Q: What does r2SCAN give for L12 Al₃Sc?
A: The frequency of the highest optical mode at q = 0 neglecting LO–TO splitting is 347 cm⁻¹, the frequency of the lowest-lying optical mode is 247 cm⁻¹ and the root-mean-square vibrational frequency is 252 cm⁻¹.

Q: What does phonons alone in PBEsol, at 300 K give for NaRh2AgBi2 in P-3m1?
A: The 300 K mean free path of conduction electrons is 7.1 nm.

Q: What does r2SCAN give for AuBa in Cmcm?
A: The formation energy is -0.79 eV/atom.

Q: What does HSE06 give for AlI₂Br in Cmc2₁?
A: The calculated minimum direct band gap is 4.19 eV.

Task: estimate the r2SCAN result for TlMgCa in P6̄2m.
Answer: α_sol (flat surface) 36 %, quasi-static Q_LSPR (−ε_1/ε_2) at 300 nm 0.97, reflectance R at λ = 300 nm 56 %, luminous transmittance in daylight (10 nm film) 26 % and polarised reflectance contrast ΔR at 300 nm 1 points

Q: What does a learned potential, on a structure that the potential relaxed and DFT didn't give for Cd₂Pt₄Si in P4/mmm?
A: The volume after relaxation with a machine-learning interatomic potential instead of DFT is 15.92 Å³/atom, the ΔE_f with both energy and relaxation from an ML potential instead of DFT is -0.467 eV/atom and the machine-learned force field energy above the hull of competing phases (MLFF-optimised geometry, not optimised by DFT) is 32 meV per atom.

Task: estimate the r2SCAN result for HfGeH in Cmcm.
Answer: mean atomic volume 13.4 Å³/atom

In the lab, NiAs2 (rammelsbergite, Pnnm) shows a density of 7.1 g/cm³.
Q: What does r2SCAN+rVV10 give for NiAs2 in C2/c?
A: The density is 6.65 g/cc, the E_compound − E_competing phases is 112 meV per atom and the E_coh is 3.87 eV/atom.

Q: What does r2SCAN give for Hg₂Au₅MgPr₂ in R3̄m?
A: The mean atomic volume is 22.3 Å³/atom.

In experiments on ZrCuNaSe3 (Pnma), the band gap is 1.0 eV (powder, diffuse reflectance).
Q: What does HSE06 give for ZrCuNaSe₃ in Pnma?
A: The calculated minimum direct band gap is 1.04 eV.

Task: estimate the r2SCAN+rVV10 result for Ti₂SrBaO₆ in Pmm2.
Answer: net magnetic moment μ 0.00 μB per atom

Q: What does HSE06 give for Li3PO2S2 in P21?
A: The calculated minimum direct band gap is 4.87 eV.

Task: estimate the HSE06 result for Sc₂O₂S in P6₃/mmc.
Answer: calculated minimum direct band gap 3.77 eV

Q: What does r2SCAN give for Al₃GaNi₃Si₂ in I4̄m2?
A: The formation energy is -0.48 eV/atom.

Task: estimate the PBEsol result for Be₂Pd₂Sc in I4/mmm.
Answer: formation energy -0.49 eV/atom

Q: What does Boltzmann equation in PET-MAD, on a structure that the potential relaxed and DFT didn't give for RbAgCdTe2 in Pnma (temperature: 300)?
A: The mean lattice thermal conductivity κ_L at 300 K (BTE, machine learning potential) is 0.43 W/(m K), the highest principal lattice thermal conductivity at 300 K from the Peierls–Boltzmann equation with a machine-learned force field is 0.50 W/(m K), the MLIP-BTE phonon thermal conductivity at 300 K, minimised over all directions is 0.38 W/(m K), the ratio of largest to smallest principal lattice thermal conductivity at 300 K from the phonon Boltzmann equation with a machine-learnt potential is 1.30, the isotopically pure mean κ_L at 300 K (MLIP, BTE) is 0.43 W/(m K) and the average fractional linewidth Γ/ω at T = 300 K from the phonon BTE with an ML potential is 6.8 %.